Computed values

With r2SCAN+rVV10, we obtain for Y3SnC (Pm-3m) a formation energy from the elements of -0.81 eV/atom.
Calculations on ThZr(CN<sub>2</sub>)N<sub>2</sub> (P-3m1, #164) with r2SCAN meta-GGA yield a formation energy from the elements of -1.29 eV/atom.
Calculations on MoZn<sub>9</sub> (R-3m, #166) with GGA-PBEsol yield a formation energy from the elements of 0.04 eV/atom.
With r2SCAN+rVV10, we obtain for TiNb<sub>4</sub>Sb<sub>2</sub>Te<sub>2</sub> (C2/m, #12) a formation energy from the elements of -0.45 eV/atom.
Calculations on Sc2Cd6SnC (R-3m) with GGA-PBEsol yield a formation energy from the elements of -0.19 eV/atom.
Calculations on ScTe4 (P4/mcc) with r2SCAN+rVV10 yield a formation energy from the elements of -0.65 eV/atom.
Calculations on sulvanite Cu3NbSe4 (P-43m) with r2SCAN meta-GGA yield a formation energy from the elements of -0.61 eV/atom.
With r2SCAN meta-GGA, we obtain for Li<sub>2</sub>B<sub>2</sub>Se<sub>5</sub> (C2/c, #15) a formation energy from the elements of -0.61 eV/atom.
With r2SCAN meta-GGA, we obtain for TlAgSb<sub>2</sub>Te<sub>4</sub> (R-3m, #166) a formation energy from the elements of -0.17 eV/atom.
Calculations on Sc<sub>2</sub>Ni (I4/mcm, #140) with r2SCAN meta-GGA yield a formation energy from the elements of -0.28 eV/atom.
Calculations on LiIr(SO<sub>4</sub>)<sub>2</sub> (C2/m, #12) with GGA-PBEsol yield a formation energy from the elements of -1.33 eV/atom.
With vdW-DF-cx, we obtain for kyawthuite (BiSbO4) (C2/c) a formation energy from the elements of -1.45 eV/atom.
With r2SCAN meta-GGA, we obtain for AuSiAs (Cmc2<sub>1</sub>, #36) a formation energy from the elements of -0.05 eV/atom.
With r2SCAN meta-GGA, we obtain for ScBe2Ge2 (P-3m1) a formation energy from the elements of -0.26 eV/atom.
With r2SCAN meta-GGA, we obtain for GaVO<sub>4</sub> (Cmcm, #63) a formation energy from the elements of -2.33 eV/atom.
With r2SCAN+rVV10, we obtain for demicheleite-(Cl) (BiSCl) a formation energy from the elements of -0.82 eV/atom. As measured, BiSCl (Pnma) has a formation enthalpy of -207.5 kJ/mol (powder, 298 K, decomposition pressure measurements).